PBEsol predicts that AlGa3N2P2 [P3m1] (+0.8% biaxial strain in the (0001) plane) has a density of states at the Fermi level of 0.104 states/eV per atom, an energy relative to the unstrained cell of 1.351 meV/atom and a mean in-plane stress, positive in tension of 1.709 GPa. LDA predicts that Al4 Cu1 [Ccce, orthorhombic] has a lowest optical phonon at the zone centre (negative if imaginary) of 64.95 cm⁻¹. PW91 predicts that ordered TaSi0.5Ge0.5 [Pmmm, orthorhombic] has a calculated band gap of 0.00 eV. HSE03 predicts that Cu1 F4 P1 [R-3m, rhombohedral] has a calculated smallest direct gap of 1.437 eV. PBE gives Hf1 N5 Ti2 Zr2 [I4/mmm, tetragonal] (+2.4% biaxial strain in the (110) plane, other dimensions held) a density of states within about 0.2 eV of the Fermi level of 0.435 states/eV per atom, an energy relative to the unstrained cell of 23.14 meV/atom and a mean in-plane stress, positive in tension of 13.13 GPa. PET-OMat-S (machine-learned potential) gives ordered InP0.25As0.75 [Pmm2, orthorhombic] a volume of 28.8 Å³/atom. PBEsol gives Ba3 Hf2 O9 Pb1 [P4/mmm, tetragonal] a formation energy of -2.87 eV/atom. PBE+D3(BJ) gives Re1 S3 Se1 V1 [P3m1, trigonal] a formation energy of -0.64 eV/atom. HSEsol gives zinc-blende aluminium antimonide a calculated band gap of 1.79 eV. Experimentally, it has a band gap of 1.58 eV (indirect). MACE-MPA-0 (machine-learned potential) gives Fe1 N2 V1 [R-3m, rhombohedral] (remark: doubtful: it relaxed to a cell whose proportions differ from the given one's by over 8%) a formation energy of -0.41 eV/atom. HSE06 predicts that Ge1 Hf1 O8 Ti2 [P422, tetragonal] (at 20 GPa) has a calculated smallest direct gap of 2.083 eV. PBEsol gives Ge1 O8 Si2 Sn1 [Imm2, orthorhombic] (-2% biaxial strain in the (001) plane) a hole mass (harmonic mean over directions) of 1.242 m_e, an energy relative to the unstrained cell of 10.11 meV/atom and a mean in-plane stress, positive in tension of -8.558 GPa. r2SCAN predicts that titanium (Ti) [Fm-3m, cubic] has a density of states within about 0.2 eV of the Fermi level of 1.575 states/eV per atom, a mean Fermi velocity of 3.473 10⁵ m/s, a shear modulus (Hill average) of 39.35 GPa, a Young's modulus (Hill average) of 105.8 GPa, an elastic constant C11 of 137.9 GPa and an elastic constant C12 of 100.7 GPa. In experiments on Ti (P63/mmc), the Young's modulus is 110 GPa (approximate). In experiments on Ti (α, P63/mmc), the shear modulus is 45.6 GPa. MACE-MPA-0 (machine-learned potential) predicts that zinc-blende cadmium(II) selenide (-0.5% uniaxial strain along [110]) has an energy relative to the unstrained cell of 0.084 meV/atom and a uniaxial stress, positive in tension of -0.173 GPa. LDA predicts that CaNi4O8 [R-3m] (-2.4% biaxial strain in the (0001) plane) has a magnetic moment of 0.13 μB/atom. HSE06+D3(BJ) gives trigonal tellurium a calculated band gap of 0.62 eV. When it is measured, the band gap is 0.32 eV (trigonal, quoted from earlier literature).